Computed values

PW91 predicts that HfTi5N6 [P-6m2] (remark: doubtful: it includes the strain energy of another functional's geometry) has a formation energy per atom of -1.65 eV atom⁻¹. DFT-LDA gives NaCl a formation energy per atom of -2.02 eV atom⁻¹. When it is measured, the formation enthalpy is -411 kJ/mol (298 K, thermochemical table). DFT-LDA gives a 2D form of ZrSnSe$_4$ (remark: doubtful: it includes the strain energy of another functional's geometry) a formation energy per atom of -0.72 eV atom⁻¹. DFT (PBE) predicts that HfSnGe2O8 [I-4] has a formation energy per atom of -2.02 eV atom⁻¹. DFT (PBE) gives CsBiO$_2$ [C2/c, #15] a formation energy per atom of -1.33 eV atom⁻¹. SevenNet-0 (machine-learned potential) gives Sc$_2$Y$_3$GaN$_6$ [P4mm, #99] a formation energy per atom of -1.47 eV atom⁻¹. optB88-vdW predicts that ordered TiS$_{1.5}$Se$_{0.5}$ [P3m1, #156] (remark: doubtful: it includes the strain energy of another functional's geometry) has a formation energy per atom of -1.47 eV atom⁻¹. MACE-MPA-0 (machine-learned potential) gives MgZrS$_3$ [P1, #1] a formation energy per atom of -1.39 eV atom⁻¹. DFT (PBEsol) gives ScFeGe [P$\bar{6}$2m, #189] (ferromagnetic configuration) (remark: doubtful: it includes the strain energy of another functional's geometry) a formation energy per atom of -0.60 eV atom⁻¹. DFT (PBE) predicts that Ce3GaBr3 [Pm-3m] has a formation energy per atom of -1.24 eV atom⁻¹. LAK gives La$_3$Rh$_2$ [R$\bar{3}$, #148] (remark: doubtful: it includes the strain energy of another functional's geometry) a formation energy per atom of -0.67 eV atom⁻¹. DFT (PBE) gives Ba$_2$ZrSnO$_6$ [P4/mmm, #123] a formation energy per atom of -2.74 eV atom⁻¹.